At the DFT (PBEsol) level, NiAs-type palladium antimonide shows a volume of 20.2 Å³ per atom. Experiment gives PdSb (P63/mmc) a volume of 20.10 Å³/atom (diffraction).